First-principles data

- TaNiGa [P-62m], +2% biaxial strain in the (0001) plane: DFT-r2SCAN unit-cell edge length a 6.419 Å, unit-cell edge length c 3.599 Å, mass density 12.00 g/cm3, average nearest-neighbor distance 2.493 Å, shortest Ga–neighbor distance in the first coordination shell 2.425 Å, longest Ga–neighbour distance in the first coordination sphere 2.439 Å
- W2Mo2CrN5 [P3m1], +1.5% uniaxial strain along [0001]: DFT-r2SCAN unit-cell edge length a 2.832 Å, unit-cell edge length c 14.24 Å, mass density 11.45 g/cm3, average nearest-neighbor distance 2.144 Å, shortest N–neighbor distance in the first coordination shell 2.070 Å, longest N–neighbour distance in the first coordination sphere 2.250 Å
- Al8Mn4U [I4/mmm, #139]: DFT-PBEsol (remark: doubtful) unit-cell edge length a 8.664 Å, unit-cell edge length c 5.077 Å, mass density 5.870 g/cm3, average nearest-neighbor distance 2.589 Å; vs expt.: a = 8.845, c = 5.096 Å (Mn12Th type, 300 K, neutron powder diffraction), density 5.6 g/cm³ (ThMn12 type, X-ray density)
- ZrMo2Se4Te2 [Cm], +3% biaxial strain in the (010) plane: r²SCAN+rVV10 unit-cell edge length a 14.13 Å, cell length b 3.408 Å, unit-cell edge length c 10.84 Å, mass density 6.328 g/cm3, average nearest-neighbor distance 2.611 Å, shortest Se–neighbor distance in the first coordination shell 2.530 Å
- VTiN2 [R-3m, #166], (0001) plane strained biaxially by -2.25%: DFT-r2SCAN unit-cell edge length a 2.891 Å, unit-cell edge length c 29.31 Å, mass density 5.956 g/cm3, average nearest-neighbor distance 2.058 Å, shortest N–neighbor distance in the first coordination shell 2.040 Å, longest N–neighbour distance in the first coordination sphere 2.095 Å
- BiCaSe2Br [C2/m, #12], (001) plane strained biaxially by -0.75%: DFT-r2SCAN unit-cell edge length a 13.84 Å, cell length b 4.145 Å, unit-cell edge length c 10.61 Å, mass density 5.318 g/cm3, average nearest-neighbor distance 2.809 Å, shortest Se–neighbor distance in the first coordination shell 2.725 Å
- Te2Se [R3m, #160]: HSE06+D3 unit-cell edge length a 4.039 Å, unit-cell edge length c 19.55 Å, mass density 6.029 g/cm3, average nearest-neighbor distance 2.868 Å, shortest Te–neighbor distance in the first coordination shell 2.814 Å, longest Te–neighbour distance in the first coordination sphere 2.976 Å
- C9H6FeO8 [P-1, #2], under an applied pressure of 1 GPa: r²SCAN+D3(BJ) unit-cell edge length a 6.119 Å, cell length b 8.659 Å, unit-cell edge length c 10.21 Å, mass density 1.940 g/cm3, average nearest-neighbor distance 1.174 Å, shortest C–neighbor distance in the first coordination shell 1.083 Å
- Ga5AlB2N8 [P3m1], at 6 GPa: DFT-HSE06 unit-cell edge length a 3.008 Å, unit-cell edge length c 19.67 Å, mass density 5.486 g/cm3, average nearest-neighbor distance 1.773 Å, shortest B–neighbor distance in the first coordination shell 1.494 Å, longest B–neighbour distance in the first coordination sphere 1.502 Å
- C26H12Br4GaS14 [P2_1/m, #11], (001) plane strained biaxially by -1.6%: r²SCAN+D3(BJ) unit-cell edge length a 6.891 Å, cell length b 34.78 Å, unit-cell edge length c 7.652 Å, mass density 2.171 g/cm3, average nearest-neighbor distance 1.424 Å, shortest Br–neighbor distance in the first coordination shell 2.330 Å; vs expt.: C26H12Br4GaS14 (P21/m): a = 7.073, b = 35.602, c = 7.661 Å (single crystal, 298.1 K, single-crystal X-ray diffraction, on the paper's own axes)
- 51R-silicon carbide: DFT-r2SCAN unit-cell edge length a 3.078 Å, unit-cell edge length c 128.4 Å, mass density 3.225 g/cm3, average nearest-neighbor distance 1.884 Å, shortest Si–neighbor distance in the first coordination shell 1.883 Å, longest Si–neighbour distance in the first coordination sphere 1.893 Å; vs expt.: a = 3.08, c = 129 Å (51R), density 3.218 g/cm³ (51R, 300 K)
- Cr2MoGe [Ama2, #40], under an applied pressure of 9 GPa: DFT-r2SCAN unit-cell edge length a 4.607 Å, cell length b 6.584 Å, unit-cell edge length c 6.596 Å, mass density 9.047 g/cm3, average nearest-neighbor distance 2.368 Å, shortest Cr–neighbor distance in the first coordination shell 2.304 Å